DFT results

Within PBE, MoCo₃ (Pm-3m, no. 221) (remark: doubtful: it includes the strain energy of another functional's geometry) is found to have a formation energy per atom of 0.0 eV atom⁻¹. In experiments on MoCo3 (P63/mmc), the formation enthalpy is -21.2 kJ/mol, or -0.05493 eV/atom (298 K, solid-electrolyte emf data).
Within WC, TaPO₅ (P4/nmm, no. 129) is found to have a cell volume per atom of 12 Å³/atom. In the lab, TaPO5 (P21/c) shows a volume of 14.08 Å³/atom (diffraction).
The (11-20) surface plane of Cd₂SeTe (P3m1, no. 156) (thickness t = 8.9 Å) was studied in PBE, where its ionisation energy equals 5.6 eV.
Within LDA, the (110) surface plane of Fe₂CoPd (P4/mmm, no. 123) (thickness t = 7.8 Å) is found to have an electron work function of 4.8 eV.
Within PBE, the (100) surface of PtPdSi (I-4m2) (8.2 Å film) is found to have a theoretical bandgap of 0.0 eV.
A neutral sulfur-site vacancy in a sheet of B₂S₂Te (supercell size: 35 atoms, reference: pure elements) was studied in PBE, where its formation energy E_f equals 3.7 eV.
GaAlSe₃ (Cc, no. 9) was studied in HSE06, where its theoretical bandgap equals 2.5 eV.
Within MACE-MPA-0 (machine-learned potential), a neutral zinc-site vacancy (site 1 of 2) in MgZn₄O₅ (R-3m, no. 166) (supercell size: 40 atoms, reference: pure elements) is found to have a formation energy E_f of 2.9 eV.
Within PET-MAD-S 1.6 (machine-learned potential), SnSe2 (Fd-3m) is found to have a cell volume per atom of 27 Å³/atom. Measurements on SnSe2 (P-3m1) find a volume of 25.64 Å³/atom (diffraction).
A (001) slab of KF (thickness ≈ 14 Å, Ag substituted for the outermost K) was studied in r2SCAN, where its theoretical bandgap equals 2.1 eV.
Ge₃Si₃C₂ (Pmm2, no. 25) was studied in PBEsol (remark: doubtful: the average over energy may be far from the value at the Fermi level itself, and can even change the other way), where its D(E) averaged from about 0.4 eV below to about 0.4 eV above EF equals 0.167 states/eV per atom.
The (001) surface plane of PtBiTe (P2₁3, no. 198) (thickness t = 6.8 Å) was studied in PBEsol (remark: doubtful: it includes the strain energy of another functional's geometry), where its γ_surf equals 0.7 J m-2.
A substitutional antimony impurity at the germanium site in WGeSi (I4mm, no. 107) (20% Sb-doped) was studied in LDA, where its D(E) averaged from about 0.4 eV below to about 0.4 eV above EF equals 0.226 states/eV per atom.
The (010) surface plane of ZrTiSi₂ (P2₁/m, no. 11) (thickness t = 5.5 Å) was studied in PBEsol, where its γ_surf equals 2.1 J m-2.
SnSi₅C₆ (P3m1, no. 156) was studied in HSEsol, where its theoretical widest gap in the density of states around EF equals 1.461 eV and its theoretical E_gap (HOMO-LUMO) equals 1.461 eV.
BaSrCd₄P₄ (C2/m, no. 12) was studied in PBE (remark: doubtful), where its conduction-band effective mass equals 0.11 m_0.
CsRbSnIBr₅ (Imm2, no. 44) was studied in PBEsol, where its volumetric mass density equals 4.439 g/cm3, its mean distance to the closest neighbouring atom equals 2.919 Å, its lattice parameter a equals 7.686 Å, its length of lattice vector b equals 7.760 Å, its lattice parameter c equals 10.83 Å and its average distance from I to the nearest atom equals 2.834 Å.
A neutral S vacancy in Sn2SeS3 (P-3m1) (36-atom cell) was studied in r²SCAN+D3(BJ), where its theoretical widest gap in the density of states around EF equals 0.717 eV and its theoretical E_gap (HOMO-LUMO) equals 0.717 eV.
A sheet of MoTe2 was studied in PBEsol (remark: doubtful), where its lattice parameter a equals 3.394 Å.
The (100) surface of HfWTe8 (P422) (13.0 Å film) was studied in PBE, where its theoretical bandgap equals 0.0 eV.
A neutral cadmium-on-copper antisite defect in half-Heusler CdCuSb (24 atoms per supercell) was studied in PBEsol (remark: doubtful: the k-mesh, or the interpolation on it, may be too coarse), where its D(E) averaged from about 0.4 eV below to about 0.4 eV above EF equals 0.278 states/eV per atom.
Within PET-OMat-S (machine-learned potential), a neutral nitrogen-site vacancy in rock-salt ScN (Fm-3m, no. 225) (32-atom cell, Sc-rich growth conditions) is found to have a formation energy E_f of -0.5 eV.
A neutral tellurium-site vacancy (site 1 of 3) in WMoSeTe₃ (P3m1, no. 156) (supercell size: 24 atoms, reference: pure elements) was studied in rVV10 (remark: doubtful: it includes the strain energy of another functional's geometry), where its formation energy E_f equals 1.9 eV.
BeCdHg₂Zn₄Se₄Te₄ (Fmm2, no. 42) was studied in PBE, where its conduction-band effective mass equals 0.07 m_0.
A neutral indium-site vacancy (site 2 of 2) in Sc₄In₃N₇ (C2/m, no. 12) (42 atoms per supercell) was studied in optB88-vdW (remark: doubtful: the moment doesn't fit the electron count, so bands are partly filled on this k-mesh), where its theoretical widest gap in the density of states around EF equals 0.461 eV and its theoretical E_gap (HOMO-LUMO) equals 0.000 eV.
A two-dimensional (2D) nanosheet of B₄C₂SeS was studied in PBE (remark: doubtful), where its ionisation energy equals 4.1 eV.
The (0001) surface plane of low quartz (SiO₂) (thickness t = 7.4 Å) was studied in HSE06@PBE, where its electron affinity (EA) equals 4.4 eV. As measured, SiO2 (amorphous) has an electron affinity of 0.9 eV (300 K, approximate).
Within r²SCAN+rVV10, the (110) surface plane of thortveitite-type Y₂Si₂O₇ (thickness t = 16.1 Å) is found to have an electron affinity (EA) of 1.8 eV.
Within PW91, the (100) surface plane of monoclinic Ga₂O₃ (thickness t = 11.9 Å) is found to have a theoretical lowest direct band-gap energy E_dir of 2.281 eV. Measurements on bulk Ga2O3 (β, C2/m) find a smallest direct gap of 4.9 eV (ARPES).
Within HSE03, the (001) surface plane of ZrOSe (P2₁3, no. 198) (thickness t = 11.6 Å) is found to have an ionisation energy of 4.9 eV.
The (100) surface plane of ferroelectric orthorhombic ZrO₂ (thickness t = 7.9 Å) was studied in optB88-vdW, where its ionisation energy equals 7.3 eV.
Within MACE-MPA-0 (machine-learned potential), a neutral platinum-site vacancy in Ti₂PtNiSi₂ (Pmn2₁, no. 31) (supercell size: 24 atoms, reference: pure elements) is found to have a formation energy E_f of 2.7 eV.